Within MACE-MPA-0 (machine-learned potential), Eu₆STe₅ (C2/m) is found to have a volume of 33.1 Å³/atom.

rhombohedral WS₂ (-1.2% axial strain in the [1-100] direction) was studied in r2SCAN+D3(BJ), where its lowest optical phonon at the zone centre (negative if imaginary) equals 299.9 cm⁻¹, its mean lattice thermal conductivity at 300 K equals 134.3 W/(m K), its lattice thermal conductivity across the c axis at 300 K equals 199.9 W/(m K) and its mean lattice thermal conductivity at 300 K with a single isotope of each element equals 183.9 W/(m K). As measured, unstrained WS2 (P63/mmc) has a thermal conductivity of 53 W/(m K) (bilayer) and a thermal conductivity of 124 W/(m K) (in the basal plane, 295 K).

LiSrP (P4/nmm) was studied in HISS+SOC (remark: without LO-TO splitting), where its highest zone-center phonon equals 421 cm-1.

HfSiO4 (I41/amd) (+1% biaxial strain in the (110) plane) was studied in SevenNet-l3i5 (machine-learned potential), where its lowest optical phonon at the zone centre (negative if imaginary) equals 133.2 cm⁻¹.

Sr2As2O2Te3 (C2/m) was studied in DFT-r2SCAN, where its electron effective mass equals 0.32 m_e.

Within DFT-HSE06, BaMnWO₆ (P312) (+2% axial strain in the [11-20] direction) is found to have a calculated band gap of 3.67 eV.

PbHfSe₃ (P-1) was studied in DD-r2SCANH, where its calculated smallest direct gap equals 1.274 eV.

Within TASK, AlBN₂ (R3m) is found to have a calculated smallest direct gap of 5.089 eV.

Ca2NiP (Amm2) was studied in DFT-PBEsol, where its volume equals 21.0 Å³/atom.

PtNiCu₂ (P4/mmm) was studied in DFT (LDA), where its volume equals 11.8 Å³/atom.

LaCuAu2 (I4/mmm) was studied in r2SCAN+SOC, where its calculated band gap equals 0.00 eV.

Within DFT-HSE06, La₄Cu₃Zn (P4/mmm) (external pressure of 8 GPa) (remark: without LO-TO splitting) is found to have a highest zone-center phonon of 148 cm-1.

MgCu₂Ga (P4/mmm) ([100]–[001] shear strain: +3.6%) was studied in DFT-HSE06 (remark: without LO-TO splitting), where its highest zone-center phonon equals 296 cm-1.

ScGaAl₂N₄ (P4mm) was studied in DFT-PBEsol, where its elastic constant C13 equals 154.0 GPa, its elastic constant C33 equals 391.3 GPa, its elastic constant C44 equals 213.2 GPa, its Poisson's ratio (Hill average) equals 0.202, its longitudinal speed of sound in a polycrystal equals 9.616 km/s and its transverse speed of sound in a polycrystal equals 5.876 km/s.

Within MS0, Hf₂InC MAX phase (P6₃/mmc) (external pressure of 12 GPa) is found to have a density of states within about 0.2 eV of the Fermi level of 0.228 states/eV per atom.

Within OFR2, beta-SrSi₂ is found to have a volume of 22.4 Å³/atom. In experiments on SrSi2 (I41/amd), the volume is 22.63 Å³/atom (diffraction).

CuSn₂Sb (R3m) was studied in BEEF-vdW (remark: doubtful), where its mean Fermi velocity equals 8.339 10⁵ m/s.

Within DFT-PBEsol, RhCu₂Al₄ (R-3m) is found to have a bulk modulus of 129 GPa.

Within HSE06+D3(BJ), Al₄HfZrN₄ (P2/m) is found to have a density of states within about 0.4 eV of the Fermi level of 0.243 states/eV per atom, a shear modulus (Hill average) of 131.3 GPa, a Young's modulus (Hill average) of 323.8 GPa, an energy of mixing from Al2ZrN2 and Al2HfN2 in the R-3m structure of 1.803 meV/atom, a Poisson's ratio (Hill average) of 0.233 and a longitudinal speed of sound in a polycrystal of 7.607 km/s.

FrRb2Ag3Sb2 (R-3m) was studied in B1WC, where its calculated smallest direct gap equals 1.978 eV.

Within rev-vdW-DF2, KNa2Au3P2 (R-3m) (+4.5% shear strain between [1-100] and [0001]) is found to have an energy relative to the unstrained cell of 1.929 meV/atom and a shear stress of 0.761 GPa.

Within revTPSS, HfCo₅ (Cmmm) is found to have a density of states within about 0.2 eV of the Fermi level of 0.811 states/eV per atom, a spin polarisation near the Fermi level of -49.00 % and a largest spin moment on one atom of 1.493 μB.

Mg₃Ti₃In₂ (Amm2) was studied in DFT-PBEsol, where its volume equals 19.1 Å³/atom.

Cd₂Ge₂AsP₂Sb (C2) was studied in SG4, where its formation energy equals 0.02 eV/atom.